Calculated properties

Q: What does Boltzmann equation in the hybrid HSE06 give for trigonal N3 Sc1 Y2 (space group P-3m1)?
A: The coherence fraction κ_C/κ_L at 300 K (HSE06, BTE) is 3.78 %, the max/min LTC anisotropy at 300 K (DFT-HSE06 + BTE) is 1.06, the HSE06-BTE phonon thermal conductivity at 300 K, minimised over all directions is 12.04 W m⁻¹ K⁻¹, the avg. phonon linewidth/frequency (300 K, BTE, HSE06) is 2.02 % and the average lattice thermal conductivity at 300 K (HSE06) is 12.53 W m⁻¹ K⁻¹.

Q: What does DFT-r2SCAN give for tetragonal Ba4 O10 Zr3 (space group I4/mmm)?
A: The κ_ph,a (300 K, r2SCAN BTE) is 3.54 W m⁻¹ K⁻¹, the BTE-calculated b-direction phonon thermal conductivity κ_ph at 300 K in r2SCAN is 3.54 W m⁻¹ K⁻¹, the phonon thermal conductivity along the c axis at 300 K from r2SCAN Boltzmann transport calculations is 2.08 W m⁻¹ K⁻¹, the MFP below which phonons contribute 50% of κ_lat at 300 K (r²SCAN, BTE) is 3.0 nm, the average lattice thermal conductivity κ_L at 300 K without isotope scattering (Boltzmann transport equation, r2SCAN) is 3.06 W m⁻¹ K⁻¹ and the τ_4ph⁻¹/τ_tot⁻¹ for heat-carrying modes (r2SCAN-BTE, T = 300 K) is 18.7 %.

Task: estimate the DFT-HSE06 result for Y3TaO7 (space group C2221).
Answer: calculated electronic band gap 5.22 eV

Task: estimate the DFT-r2SCAN result for tetragonal F2 Sr2 Zn1 (space group I4/mmm).
Answer: mean atomic volume 22.8 Å^3/atom

Task: estimate the r²SCAN+rVV10 result for the (11-22) trigonal Li1 Na1 S2 Zn1 surface (space group P3m1).
Answer: surface energy per unit area 0.63 J/m²

Q: What does DFT-HSE06 give for orthorhombic Al1 La3 O6 (space group Cmc21)?
A: The calculated smallest valence-to-conduction band separation at the same k-point is 5.89 eV, the calculated electronic band gap E_g with SOC included is 5.84 eV, the theoretical density is 5.79 g cm⁻³ and the signed distance to the hull of all other phases (positive above) is 20 meV per atom.

Q: What does DFT-r2SCAN give for monoclinic La1 O4 Y1 (space group Cm)?
A: The theoretical density is 5.71 g cm⁻³, the signed distance to the hull of all other phases (positive above) is 29 meV per atom and the E_coh is 6.38 eV atom⁻¹.

Task: estimate the r²SCAN+rVV10 result for hexagonal Ni2 Sb1 Te1 (space group P-6m2).
Answer: formation energy from the elements -0.22 eV atom⁻¹

Q: What does DFT-r2SCAN give for the (130) orthorhombic Ca1 In2 Pd1 surface (space group Cmcm)?
A: The surface energy per unit area is 0.82 J/m².

Task: estimate the r²SCAN+rVV10 result for trigonal Bi1 Li1 Sn1 Te3 (space group P3m1).
Answer: net magnetization 0.00 μB/atom

Task: estimate the r²SCAN+rVV10 result for tetragonal Ag2 Be1 Se4 Sn1 (space group I-42m) (temperature: 100, grain: 2).
Answer: phonon thermal conductivity along the c axis at 100 K from r2SCAN Boltzmann transport calculations 2.31 W m⁻¹ K⁻¹

Q: What does DD-RSH-CAM give for monoclinic Ca2 O8 Si3 (space group C2/m)?
A: The calculated electronic band gap is 8.33 eV.

Task: estimate the DFT-HSE06 result for triclinic Mn1 O4 Ta1 (space group P-1).
Answer: highest zone-centre vibrational wavenumber from HSE06, excluding the LO shift 833 cm⁻¹, integrated molar absorption coefficient of the strongest IR line at the HSE06 level 1150 km/mol per formula unit, total IR intensity per unit volume (HSE06) 117.61 km/mol per Å³ and fraction of the total IR intensity in the strongest line (HSE06) 15 %

Task: estimate the DFT-r2SCAN result for the (112) tetragonal Ba1 Ga6 Pd1 surface (space group P4/mmm).
Answer: surface energy per unit area 0.93 J/m²

Q: What does Meep, on r²SCAN give for hexagonal N3 Si1 Ti4 (space group P63/mmc)?
A: The wire grid polarizer contrast ratio at 365 nm is 16.6 dB and the optical transmission through the wire-grid polarizer (WGP) at 365 nm is 62 %.

Task: estimate the DFT-HSE06 result for elpasolite Rb2NaGaF6.
Answer: calculated smallest valence-to-conduction band separation at the same k-point 8.49 eV, theoretical density 4.13 g cm⁻³ and signed distance to the hull of all other phases (positive above) -39 meV per atom

Task: estimate the r²SCAN+D4 result for rhombohedral Cl2 La2 Se1 (space group R-3m).
Answer: net magnetization 0.00 μB/atom

Task: estimate the HSE06, on the structure from r²SCAN, of the electrons alone, at long wavelengths result for β-europium(II) orthosilicate.
Answer: optical birefringence 0.031 and index of refraction (n) 1.885
Experimentally, it has a refractive index of 1.915 (at 589 nm, greatest principal value, 295 K, interference microscopy on immersed wedges).

Task: estimate the DFT-PBEsol result for FePt8 (space group P-1).
Answer: mean current spin polarization ⟨P⟩ (e-ph scattering only) 32 %, largest phonon-limited transport spin polarisation along any direction 43 %, magnitude of the average transport spin polarization (electron–phonon scattering only) 32 % and electron-phonon resistivity at 300 K along the direction of highest conductivity 17.10 micro-ohm cm

Task: estimate the DFT-r2SCAN result for the (210) orthorhombic Ni3 Rh1 Si4 surface (space group Pmn21) (no spin).
Answer: surface energy per unit area 1.68 J/m²

Task: estimate the HSE06, of the electrons alone, at long wavelengths result for triclinic Bi4 O7 (space group P-1).
Answer: optical birefringence 0.145 and index of refraction (n) 2.329

Q: What does DFT-r2SCAN give for V5SiC2 (space group Immm)?
A: The mean atomic volume is 11.1 Å^3/atom.

Q: What does r²SCAN+U give for hexagonal Mo3 Ni2 O8 (space group P63mc)?
A: The calculated electronic band gap is 2.25 eV.
As measured, it has a band gap of 1.7 eV (polar hexagonal A2Mo3O8 (kamiokite type), single crystal, optical transmittance).

Task: estimate the DFT-r2SCAN result for orthorhombic Ag2 Au3 Ba3 (space group Cmcm).
Answer: product λ⟨ω²⟩ of EPC constant and mean square phonon frequency 17.08 meV² and α²F-weighted log-average phonon energy from r2SCAN 6.0 meV